We ran DFT (PBE) on Li<sub>2</sub>La<sub>2</sub>Ge<sub>3</sub> (Cmcm, #63) and found that its V/N is 21.9 Å3/atom. When Li2La2Ge3 (Cmcm) is measured, the volume is 21.55 Å³/atom (200 K, diffraction).

When KNaGdTaO<sub>5</sub> (P4/nmm, #129) is calculated with r2SCAN meta-GGA, the V/N is 14.7 Å3/atom.

We ran r2SCAN meta-GGA on K<sub>2</sub>YInO<sub>4</sub> (P2/m, #10) and found that its V/N is 15.3 Å3/atom.

When CaGaGeH (P3m1, #156) is calculated with r²SCAN+rVV10, the V/N is 17.2 Å3/atom. Measurements on CaGaGeH (P3m1) find a volume of 17.90 Å³/atom (diffraction).

We ran r2SCAN meta-GGA on CuRhSnS4 (Imma) and found that its V/N is 18.7 Å3/atom.

When PtTeS (P31c, #159) is calculated with r²SCAN+D4, the V/N is 24.3 Å3/atom.

When Na2Pb2O3 (I213) is calculated with r2SCAN meta-GGA, the V/N is 17.3 Å3/atom.

We ran DFT (PBE) on NaLi<sub>2</sub>LaH<sub>6</sub> (Fm-3m, #225) and found that its V/N is 9.8 Å3/atom.

We ran optB86b-vdW on K<sub>2</sub>InO (P-3m1, #164) and found that its V/N is 22.8 Å3/atom.

When BaLaAl<sub>6</sub> (P4/nmm, #129) is calculated with r2SCAN meta-GGA, the V/N is 23.9 Å3/atom.

We ran r2SCAN meta-GGA on Nb<sub>2</sub>CH<sub>2</sub> (P-3m1, #164) and found that its V/N is 9.3 Å3/atom.

When PrNi2Bi2 (P4/nmm) is calculated with r2SCAN meta-GGA, the V/N is 21.8 Å3/atom.

When Ra<sub>2</sub>ScInO<sub>5</sub> (Ima2, #46) is calculated with r2SCAN meta-GGA, the V/N is 17.3 Å3/atom.

When ThCr2Si2-type PrCo2Si2 is calculated with r2SCAN meta-GGA, the V/N is 15.7 Å3/atom.

When ThPtGe<sub>3</sub> (I4mm, #107) is calculated with r²SCAN+rVV10, the V/N is 19.6 Å3/atom.

We ran r2SCAN meta-GGA on Li<sub>2</sub>OsO<sub>5</sub> (R32, #155) and found that its V/N is 14.1 Å3/atom.

When Li<sub>2</sub>BaO<sub>2</sub> (C2/m, #12) is calculated with r2SCAN meta-GGA, the V/N is 14.7 Å3/atom.

When LaTiTa<sub>5</sub>Mo<sub>3</sub> (P4/nmm, #129) is calculated with r2SCAN meta-GGA, the V/N is 18.8 Å3/atom.

When KNaTiO<sub>3</sub> (C2/c, #15) is calculated with r2SCAN meta-GGA, the V/N is 14.2 Å3/atom.

We ran r²SCAN+D4 on AcOI (P4/nmm) and found that its V/N is 27.8 Å3/atom.

When CuGeS<sub>2</sub> (C2/m, #12) is calculated with r2SCAN meta-GGA, the V/N is 20.6 Å3/atom.

We ran DFT (PBE) on KRu<sub>2</sub>P<sub>2</sub> (I4/mmm, #139) and found that its V/N is 20.7 Å3/atom.

We ran r2SCAN meta-GGA on KNb<sub>3</sub>O<sub>3</sub> (Pm-3m, #221) and found that its V/N is 12.9 Å3/atom.

When Sr<sub>4</sub>ZrTe<sub>2</sub>O<sub>12</sub> (P-1, #2) is calculated with r2SCAN meta-GGA, the V/N is 13.8 Å3/atom.